First-principles data

HSE06 predicts that Sn3S2Te (P-3m1) (on the lattice of Pb3S2Te) has a theoretical smallest direct gap of 0.236 eV.

M06-SX gives S3Se3Sn2Zr (P3m1) a theoretical smallest direct gap of 1.771 eV.

HISS gives FeSi-type RuSi (under uniaxial strain of +3% in the [001] direction, other dimensions fixed) a theoretical smallest direct gap of 1.113 eV, an energy relative to the unstrained cell of 13.44 meV/atom and a uniaxial stress, positive in tension of 10.62 GPa. In experiments on unstrained RuSi (P213), the band gap is 0.26 eV (electrical transport).

HSE06 gives HgSe (Pmmn) a theoretical smallest direct gap of 0.377 eV. When HgSe (F-43m) is measured, the band gap is 0.0 eV (zero-gap material).

HSE06 gives Al3Ga2InP6 (P3m1) a theoretical smallest direct gap of 1.999 eV, a hole mass (harmonic mean over directions) of 0.382 m_e, a shear modulus (Hill average) of 48.25 GPa, a Young's modulus (Hill average) of 121.7 GPa, an elastic constant C11 of 154.5 GPa and an elastic constant C12 of 55.84 GPa.

N12-SX gives chalcostibite CuS2Sb a theoretical smallest direct gap of 1.647 eV. In the lab, it shows a smallest direct gap of 1.45 eV (powder, diffuse reflectance).

HSE12 predicts that CsPbTlCl6 (P312) has a theoretical smallest direct gap of 3.579 eV.

LDA gives ordered GeSe0.25Te0.75 (P4/mmm) (remark: doubtful: the gap is so narrow that the bands may be crossed or inverted) a theoretical smallest direct gap of 0.039 eV.